[PBEsol] antiperovskite Ca3SnO (space group Pm-3m, no. 221), +1.5% (111) biaxial strain: softest optical mode frequency at q = 0 (negative if unstable) = 105.8 cm-1
[PET-OMAD-S (machine-learned potential)] Ba2AuBi (space group Fm-3m): bulk modulus K = 33 GPa
[Tersoff (force field)] ordered Ge0.375Si0.625 (space group P-4m2, no. 115): atomic volume = 21.0 Å³ per atom
[PET-OMAD-S (machine-learned potential)] ZrVC (space group C2/m, no. 12): formation energy = -0.56 eV atom⁻¹
[WC] Li2SrI4 (space group C2/m, no. 12): formation energy = -1.58 eV atom⁻¹
[HSE06+D3(BJ)] SnTeHBr (space group R3m): atomic volume = 21.7 Å³ per atom
[PBEsol] Li2HgSiS2Se2 (space group C2, no. 5): static relative permittivity = 10.9
[HSE06] Ca3CdO4 (space group Pm-3m, no. 221) (remark: doubtful: it includes the strain energy of another functional's geometry): E_mix (ref. CaO and CdO, both Fm-3m) = -13.04 meV atom⁻¹
[HSE06+D3] TeCl3 (space group Cm, no. 8), P = 6 GPa: unit cell dimension a = 5.937 Å, lattice parameter b = 10.69 Å, length of lattice vector c = 6.308 Å, density ρ = 4.089 g/cc, average nearest-neighbour interatomic distance = 2.434 Å, distance from chlorine to the closest atom in its first coordination shell = 2.366 Å
[evGW0@r2SCAN] gallium nitride (GaN), uniaxial [11-20] strain of +2.4%, laterally clamped (remark: doubtful: the result may have an error that comes from the set-up or the analysis): theoretical lowest direct band-gap energy E_dir = 3.123 eV; vs experiment: unstrained GaN (P63mc): band gap 3.39 eV (bulk)
[PET-OMat-S (machine-learned potential)] Au3Pd2In (space group P-6m2, no. 187): softest optical mode frequency at q = 0 (negative if unstable) = 34.97 cm-1
[HISS] ordered PbSe0.25Te0.75 (space group P4/mmm, no. 123): atomic volume = 33.1 Å³ per atom
[HSE06] Sr2Pt2In (space group Immm, no. 71): theoretical bandgap energy = 0.00 eV
[r2SCAN+D3(BJ)] Te4As3PI4 (space group P3m1) (remark: doubtful): electron effective mass = 1.04 m0
[r2SCAN] HfZr2Rh (space group P4/mmm, no. 123): theoretical bandgap energy = 0.00 eV
[r2SCAN] KTaSe2 (space group P-6m2, no. 187) (remark: without LO-TO splitting): highest optical phonon frequency at Γ = 262 cm-1
[SCAN+rVV10] zincblende boron arsenide, [001] axis strained uniaxially by -2%: atomic volume = 13.4 Å³ per atom; vs experiment: unstrained BAs (F-43m): volume 13.63 Å³/atom (diffraction)
[PBEsol] WNi2Al (space group P4/mmm, no. 123): intrinsic resistivity at 300 K = 17.8 micro-ohm cm
[HSE06] Ga3BP4 (space group Cm, no. 8): theoretical bandgap energy = 1.42 eV
[MS-PBEl] HfZrSe2Te2 (space group C2/m, no. 12), -1.6% (100) biaxial strain: density of electronic states g(E) within roughly 0.2 eV on either side of the Fermi level = 0.159 states/eV per atom
[HSE06] ScHf3Ti2 (space group Amm2, no. 38): bulk modulus K = 102 GPa
[LDA] MgAl2Se4 (space group I-42m, no. 121): static relative permittivity = 8.3
[HSE06] ErZrTi2P2 (space group I4mm, no. 107): magnetic moment per atom = 0.72 Bohr magnetons per atom
[DD-r2SCANH] BaZrO3 (space group R-3c): theoretical lowest direct band-gap energy E_dir = 5.470 eV; vs experiment: BaZrO3 (cubic perovskite, Pm-3m): smallest direct gap 4.89 eV (UV-visible transmittance)
[r2SCAN] β-molybdenum disilicide (space group P6_222, no. 180): theoretical bandgap energy = 0.16 eV
[PET-OMAD-S (machine-learned potential)] ordered Li3As0.5Sb0.5 (space group P-6m2, no. 187) (remark: without LO-TO splitting): highest optical phonon frequency at Γ = 458 cm-1
[Stillinger-Weber (force field)] Cd2HgZnS4 (space group P3m1): Hill-averaged shear modulus G_H = 35.79 GPa, isotropic Young's modulus in the Voigt–Reuss–Hill (VRH) scheme = 92.38 GPa, elastic modulus C11 = 124.6 GPa, elastic modulus C12 = 48.75 GPa, elastic modulus C13 = 46.30 GPa, elastic modulus C33 = 129.8 GPa
[HSE06] Zn4SSeTe2 (space group Cm, no. 8), [010] axis strained uniaxially by +3%: longest center-to-vertex distance in the Te coordination polyhedron = 2.663 Å, mean strain normal to the load axis = -0.832 %
[HSE06] Cu3PS4 (space group P-43m): atomic volume = 17.6 Å³ per atom; vs experiment: Cu3PS4 (Pmn21): volume 17.52 Å³/atom (diffraction)
[PBEsol] Ge2N2O (space group Cmc2_1, no. 36), [010] axis strained uniaxially by -1% (remark: without LO-TO splitting): highest optical phonon frequency at Γ = 881 cm-1
[r2SCAN-L] NbRhAl2 (space group P4/mmm, no. 123): atomic volume = 14.9 Å³ per atom
[HSE12] Ca2Pt2Sn (space group Immm, no. 71): atomic volume = 22.7 Å³ per atom